DFT results

[HSE06] SmLuO₃ (Pnma) (remark: 4f levels left out): calculated band gap = 6.11 eV
[r2SCAN] HfRhSn (101̄1) surface (P6̄2m): surface energy σ = 1.48 J m-2
[r2SCAN] Sr₇Ti₆Ir₂MoO₂₄ (P1) (remark: the magnetic order is undecided): maximum local magnetic moment = 1.05 Bohr magnetons, saturation magnetization = 0.05 T, lowest energy among non-FM spin configurations, referenced to FM = 0.0 meV per magnetic atom
[HSE06] delafossite silver indium oxide: calculated smallest direct gap = 2.54 eV, calculated energy gap including spin-orbit interaction = 1.62 eV, calculated density = 7.14 g/cm^3, ΔE vs. competing phases = -30 meV per atom [expt.: smallest direct gap = 3.0 eV (3-layer polytype, powder, diffuse reflectance), optical gap = 2.1 eV (from a Tauc plot, at an unstated temperature, by diffuse reflectance, on a powder)]
[HSE06+D3] Cd₄TeSe₃ (Pmm2): calculated smallest direct gap = 1.35 eV, calculated energy gap including spin-orbit interaction = 1.21 eV, calculated density = 5.82 g/cm^3, ΔE vs. competing phases = 9 meV per atom
[the study of a defect (r2SCAN, against HSE06's band edges)] SnGe3O8 (Immm), Sb on Sn's site: defect formation energy (DFE) with EF at the center of the band gap, under defect-favoring growth conditions = -1.26 eV
[r2SCAN] SrPt₃Cu₂ (P6/mmm): elastic shear modulus = 67 GPa, Young's modulus = 175 GPa
[r2SCAN] Y₃GeN₂ (P6₃/mmc): elongation of the equilibrium morphology = 1.58, equilibrium morphology flatness = 1, Wulff area fraction of the main facet family = 53 %, Wulff-shape surface energy Σγ_hkl A_hkl/ΣA_hkl = 1.317 J m-2, formation energy of a 5 nm nanoparticle = -1.335 eV per atom, sphericity Ψ of the equilibrium particle shape = 0.91
[r2SCAN] inverse spinel magnesium gallate (001) surface (Imma) (remark: may be polar): surface energy σ = 2.11 J m-2
[r2SCAN+U+rVV10] NiV₂S₄ (P3̄m1): calculated band gap = 0.00 eV
[HSE06] Y₃Mo(PO₄)₄ (P1): calculated smallest direct gap = 4.09 eV
[r2SCANh] LuSc₇In₂₄S₄₈ (R3): ΔHf = -1.12 eV per atom
[r2SCAN's harmonic phonons] BaZn(BO₃)F (P6̄): zero-point renormalization of the band gap at fixed lattice parameters (r2SCAN phonons) = -559 meV, ΔEg(300 K) at fixed lattice parameters with r2SCAN phonons = -804 meV
[r2SCAN+rVV10] InBi₂Te (P4/mmm): atomic volume = 32.0 Å³ per atom
[r2SCAN+rVV10, against HSE06's band edges] MgCdSn₂As₄ (I4̄), Zn on the Sn site: EA − EV = 0.14 eV, depth of the defect's deepest level from the nearer band edge = 0.30 eV
[derived from HSE06, and from the study of self-trapping (r2SCAN, with the carrier's self-interaction removed), with any spin-orbit correction] Ho₃SbO₇ (Cmcm) (remark: 4f levels left out): calculated Eg (incl. any SOC shift) − STH level depth = 2.89 eV
[r2SCAN] Lu2Cu2Sn (P4/mbm), (201) surface: surface energy σ = 1.24 J m-2
[the study of doping limits (r2SCAN+rVV10, against HSE06's band edges)] Zn₄Te₃Se (I4̄2m): p-type doping limit above the VBM = -0.53 eV, n-type doping limit below the CBM = 0.30 eV
[the study of adsorption in HSE06+D4 (starting from r2SCAN's structures)] Ti₂SiC MAX phase (101̄0) surface: E_ads of OH (HSE06+D4) = -1.20 eV, Cl adsorption energy (HSE06+D4) = -1.88 eV, HSE06-D4 adsorption energy of Cl relative to that of OH = -0.69 eV
[r2SCAN+rVV10] ThC2 (I4/mmm): atomic volume = 15.3 Å³ per atom [expt.: ThC2 (C2/c): volume = 14.69 Å³/atom (diffraction)]
[r2SCAN] BaSrO₂ (R3̄m): atomic volume = 19.4 Å³ per atom
[HSE06] LaAg(CO₃)₂ (Pmc2₁): calculated smallest direct gap = 4.53 eV, calculated energy gap including spin-orbit interaction = 4.47 eV, calculated density = 4.49 g/cm^3, ΔE vs. competing phases = 34 meV per atom
[r2SCAN+U] Li₄Ni₃Sn₃Sb₂O₁₆ (Cm): compression modulus = 134 GPa
[r2SCAN] ZrZn2Sn (P4/mmm): ΔHf = -0.35 eV per atom
[r2SCAN] FeIr₃ (I4/mmm): elastic shear modulus = 167 GPa, Young's modulus = 425 GPa
[r2SCAN+rVV10] pyrophyllite dehydroxylate (Al₂Si₄O₁₁): ΔHf = -3.10 eV per atom
[r2SCAN] Zr₁₆O (P3m1), no spin: calculated density = 6.31 g/cm^3, crystal binding energy relative to isolated atoms = 5.81 eV per atom, DOS at the Fermi level = 0.819 per eV per atom
[r2SCAN+U] ferric arsenate (Pnma), neutral O vacancy, O-rich: formation energy = 2.43 eV
[r2SCAN] LaFeSi (P4/nmm): maximum local magnetic moment = 2.42 Bohr magnetons, saturation magnetization = 0.00 T, magnitude of the spin polarization at the Fermi level = 0.00 %, lowest energy among non-FM spin configurations, referenced to FM = -154 meV per magnetic atom
[r2SCAN] Zr₂Al (211) surface (I4/mcm): surface energy σ = 1.77 J m-2
[r2SCAN+rVV10] chromium silicon telluride (R3̄): calculated density = 5.51 g/cm^3, ΔE vs. competing phases = -51 meV per atom, crystal binding energy relative to isolated atoms = 3.54 eV per atom [expt.: density = 5.621 g/cm³ (hexagonal, calculated from X-ray cell)]
[r2SCAN] Tb₄RuGa₁₂ (Im3̄m) (remark: 4f moments left out): net spin moment = 0.00 μB per atom